Calculated properties

When K2HfWO6 in Fm-3m, no. 225 is calculated with TPSSh, the calculated smallest direct gap is 2.865 eV.

When Zr2Sn3S4Se6 in P3m1, no. 156 is calculated with PBEsol0, the calculated smallest direct gap is 2.131 eV.

When ScAlN2 in P-4m2, no. 115 (+2% biaxial strain in the (001) plane) is calculated with HSE06 hybrid DFT, the calculated smallest direct gap is 4.114 eV.

We ran SCAN+rVV10 on Ca4S3Se in P4/mmm, no. 123 and found that its calculated smallest direct gap is 2.654 eV.

When rock-salt InN in Fm-3m (-1% uniaxial strain along [111]) is calculated with TM (remark: doubtful: the gap is so narrow that the bands may be crossed or inverted), the calculated smallest direct gap is 0.767 eV. When unstrained InN (P63mc) is measured, the band gap is 0.7 eV (300 K, direct).

We ran SCAN on rock salt MgSe and found that its calculated smallest direct gap is 3.436 eV. In experiments on MgSe (zincblende, F-43m), the band gap is 4.0 eV.

When Ba6S5Te in C2/m is calculated with GW (G0W0 from r2SCAN), the calculated smallest direct gap is 3.495 eV.

When RbScSnBr6 in P312, no. 149 is calculated with vdW-DF2, the calculated smallest direct gap is 2.553 eV.

We ran DD-r2SCANH on B2PAs in I-42d, no. 122 and found that its calculated smallest direct gap is 2.102 eV.

When Pb6S5Se in C2/m, no. 12 is calculated with HSE06 hybrid DFT, the calculated smallest direct gap is 0.880 eV.

When CuGePS in R3m, no. 160 (+2.25% shear strain between [1-100] and [11-20]) is calculated with HISS (remark: doubtful), the calculated smallest direct gap is 1.124 eV.

We ran HSE06 hybrid DFT on BaSnO3 in Cmmm, no. 65 (on the lattice of BaTiO3) and found that its calculated smallest direct gap is 4.048 eV. As measured, unstrained BaSnO3 (cubic perovskite, Pm-3m) has a smallest direct gap of 3.57 eV (single crystal, 300 K, STEM-EELS).